{"compound": "Pb5SSeTe3", "space_group": "I4mm", "method": "DFT (PBE)", "electron effective mass m* [m_e]": 0.21}
{"compound": "SrZrCO", "space_group": "P3m1", "method": "DFT (PBEsol)", "hole eff. mass (directional harmonic avg.) [m_e]": 1.548}
{"compound": "Mn6AuGaC2", "space_group": "P4/mmm", "system": "+1% biaxial strain in the (100) plane", "method": "SevenNet-l3i5 (machine-learned potential)", "cell volume per atom [A^3/atom]": 12.1}
{"compound": "HfSiO4", "space_group": "Cmmm", "system": "with the lattice vectors of TiSiO4", "method": "DFT (PBE)", "remark": "without LO-TO splitting", "highest-frequency Γ mode without LO–TO splitting [cm-1]": 955, "experiment": "unstrained HfSiO4 (I41/amd): highest zone-centre phonon 1022 cm⁻¹ (powder, Raman spectroscopy)"}
{"compound": "hafnium niobium nitride (HfNb2N3)", "space_group": "P-3m1", "method": "DFT (PBE)", "N(E) within ~0.2 eV of E_F [states/eV per atom]": 0.421}
{"compound": "1T-TiSe2", "space_group": "P-3m1", "system": "at a pressure of 3 GPa", "method": "PBE+D3(BJ)", "N(E) within ~0.2 eV of E_F [states/eV per atom]": 0.316, "avg. Fermi velocity v_F [10⁵ m/s]": 4.591}
{"compound": "monoclinic HfO2", "system": "biaxial ε_∥ = +1.2%, (001) plane", "method": "DFT (PBE)", "remark": "doubtful", "hole eff. mass (directional harmonic avg.) [m_e]": 2.394}
{"compound": "ordered PbS0.75Se0.25", "space_group": "R-3m", "method": "HSE06 hybrid DFT", "calculated direct gap E_g,dir [eV]": 0.681}
{"compound": "VWS3Se", "space_group": "P3m1", "system": "with the lattice vectors of TaWS3Se", "method": "DFT-LDA", "calculated bandgap [eV]": 0.00}
{"compound": "ordered Hf0.25Zr0.75O2", "space_group": "Pmmm", "method": "DFT (PBE)", "calculated direct gap E_g,dir [eV]": 3.351}
{"compound": "aluminum tantalum oxide (AlTaO4)", "space_group": "C2/c", "system": "biaxial ε_∥ = +0.75%, (001) plane", "method": "SevenNet-0 (machine-learned potential)", "E_strain [meV atom⁻¹]": 0.626, "avg. in-plane stress (+ = tension) [GPa]": 1.364}
{"compound": "cubic perovskite LaAlO3", "system": "[110] axis strained uniaxially by -1.5%", "method": "HSE06@PBE", "calculated direct gap E_g,dir [eV]": 5.170, "experiment": "unstrained LaAlO3 (perovskite, R-3c): band gap 5.6 eV"}